Computed values

DFT (LDA) gives SbI3 (P63) (-1.2% uniaxial strain along [11-20]) (remark: doubtful) a mean atomic volume of 38.1 Å^3/atom. When unstrained SbI3 (R-3) is measured, the volume is 42.20 Å³/atom (diffraction).
DFT-PBEsol predicts that Bi2 Fe1 O6 Ru1 (R3) (-3.6% biaxial strain in the (0001) plane) has a density of states N(E) averaged over approximately E_F ± 0.2 eV of 0.639 states/eV per atom, a spin polarization near the Fermi level of 32.44 %, a maximum spin magnetic moment on a single atom of 3.588 Bohr magnetons, an E(ε) − E(0) of 21.81 meV per atom and a mean in-plane normal stress in the tension-positive convention of -7.632 GPa.
PBE+D3(BJ) predicts that Mo1 Se1 Te1 (P-6m2) has a second-order elastic constant C13 of 15.08 GPa, a second-order elastic constant C33 of 69.72 GPa, a second-order elastic constant C44 of 27.15 GPa and a Hill-averaged Poisson ratio of 0.189.
DFT-r2SCAN gives Li13 Sn5 (P-3m1) (+1.6% uniaxial strain along [1-100], other dimensions held) a density of states N(E) averaged over approximately E_F ± 0.4 eV of 0.179 states/eV per atom, an E(ε) − E(0) of 1.127 meV per atom and a uniaxial normal stress (compression negative) of 1.226 GPa.